DFT results

| Crystal | Symmetry | Case | measured | Functional | Remark | Result |
|---|---|---|---|---|---|---|
| Al₉CuMo₂ | P312, #149 | - | - | DFT (PBEsol) | doubtful | room-temperature resistivity 199.0 uOhm cm |
| spinel zinc gallium oxide | Fd-3m, #227 | pressure: 3 GPa | ZnGa2O4 (Fd-3m) at ambient pressure: thermal conductivity 19.46 W/(m K) (polycrystal, 295 K) | r2SCAN meta-GGA | - | directionally averaged lattice thermal conductivity κL at 300 K 29.12 W/mK; lattice thermal conductivity (κxx + κyy + κzz)/3 at 300 K with one isotope per element 29.67 W/mK |
| Fe₅W₃ | P4/mmm, #123 | pressure: 1.5 GPa | - | DFT (PBEsol) | - | DOS within ~0.2 eV of EF 0.809 states/eV per atom; electron spin polarization in an energy window around EF 4.19 %; maximum site-projected spin moment 1.999 Bohr magnetons |
| In₆Cd₃Hf₂La | C2/m, #12 | - | - | AM05 | - | DOS within ~0.4 eV of EF 0.404 states/eV per atom |
| ZnCd₄Te₅ | Imm2, #44 | - | - | r2SCAN meta-GGA | - | effective mass of electrons 0.09 m₀ |
| TlGa₅InSb₇ | R3m, #160 | - | - | PET-OMat-S+D3(BJ) (machine-learned potential) | - | bulk modulus B0 46 GPa |
| AlCo₂Fe₂ | R-3m, #166 | - | - | DFT-LDA | doubtful: it includes the strain energy of another functional's geometry | ΔHf -0.19 eV per atom |
| WNi3Zn2 | P4/mmm | - | - | MS-B86bl | - | DOS within ~0.4 eV of EF 0.527 states/eV per atom |
| IrV | Pmma, #51 | - | - | HSE06 hybrid DFT | - | DOS within ~0.2 eV of EF 0.717 states/eV per atom; Fermi velocity averaged over the Fermi surface 4.358 10⁵ m/s |
| aluminium orthovanadate | F-43m, #216 | +2% (001) biaxial strain, out-of-plane dimension fixed | - | HSE06 hybrid DFT | without LO-TO splitting | highest Γ-point phonon frequency 1024 cm-1 |
| VFeAg₂S₄ | Amm2, #38 | - | - | rev-vdW-DF2 | not the ground state | total magnetic moment per atom 0.11 μB/atom |
| B₄PAsSb₂ | Pmm2, #25 | - | - | HSE06 hybrid DFT | without LO-TO splitting | highest Γ-point phonon frequency 727 cm-1 |
| WTeCl₄ | P-1, #2 | - | - | r²SCAN+D3(BJ) | - | lowest ω_opt(Γ) (< 0 if imaginary) 27.65 cm-1 |
| Hf2IrAl3 | R-3m | - | - | r2SCAN meta-GGA | - | ΔHf -0.78 eV per atom |
| Ni₂TaHfGe₄ | P4mm, #99 | - | - | DFT-LDA | doubtful: it includes the strain energy of another functional's geometry | ΔHf -0.47 eV per atom |
| Li₃K₅O₄ | P-43m, #215 | - | - | r²SCAN+D3(BJ) | doubtful: it includes the strain energy of another functional's geometry | ΔHf -1.19 eV per atom |
| SrCaBi4O8 | Cm | +1.2% biaxial strain in the (100) plane | - | rVV10 | - | volume per atom 18.3 Å^3/atom |
| MoV4 | I4/m | - | - | MACE-MPA-0 (machine-learned potential) | - | lowest ω_opt(Γ) (< 0 if imaginary) 180.3 cm-1 |
| CaSr₂ | I4/mmm, #139 | - | - | OFR2 | - | ΔHf 0.01 eV per atom |
| Al₄In₂P₃Sb₃ | P3m1, #156 | (11-20) plane strained biaxially by -2% | - | r2SCAN meta-GGA | - | volume per atom 25.8 Å^3/atom |
| ZnCoEr | Imma, #74 | - | - | r2SCAN meta-GGA | doubtful: it relaxed to a cell whose proportions differ from the given one's by over 8% | ΔHf -0.23 eV per atom |
| AlGaSe₂ | P-6m2, #187 | - | - | DFT-LDA | - | lowest ω_opt(Γ) (< 0 if imaginary) 20.48 cm-1 |
| Pb4Mg2S3Se3 | C2/m | - | - | r2SCAN meta-GGA | without LO-TO splitting | highest Γ-point phonon frequency 238 cm-1 |
| AuSi | Pnma, #62 | fixed AuAl cell | - | r2SCAN meta-GGA | - | average distance from each atom to its closest neighbor 2.504 Å; Si-site bond length averaged over the 8 nearest neighbours 2.714 Å |
| Sn₂LaKO₆ | C2/m, #12 | - | - | DFT (PBEsol) | - | G_VRH 31.96 GPa; polycrystalline Young's modulus (Hill) 85.55 GPa; Poisson's ratio (Voigt–Reuss–Hill average) 0.338; longitudinal sound velocity vl (polycrystalline) 5.349 km s⁻¹; S-wave velocity of the polycrystalline material 2.644 km s⁻¹ |
| Pb2SnS3 | Immm | - | - | SG4 | - | ΔHf -0.47 eV per atom |
| Cr₂V | C2/m, #12 | - | - | HSE06 hybrid DFT | - | volume per atom 11.7 Å^3/atom |
| LuNi2B2C | I4/mmm | +0.5% uniaxial strain along [001] | - | SCAN | - | DOS within ~0.2 eV of EF 0.493 states/eV per atom; E_strain 0.267 meV per atom; uniaxial stress (tension positive) 1.572 GPa |
| Ga₂Pd₃B | Pmm2, #25 | - | - | HSE06 hybrid DFT | - | DOS within ~0.2 eV of EF 0.270 states/eV per atom |
| Pb₂Mg₂SeTe₃ | P-4m2, #115 | - | - | DFT (PBEsol) | - | harmonic average of the effective mass of holes over crystal directions 0.900 m₀ |
| Zn₄Cd₃S₇ | R3m, #160 | - | - | r2SCAN meta-GGA | - | lowest ω_opt(Γ) (< 0 if imaginary) 25.76 cm-1 |
| SnGaRh₆ | Cmmm, #65 | - | - | HSE06 hybrid DFT | - | ΔHf -0.44 eV per atom |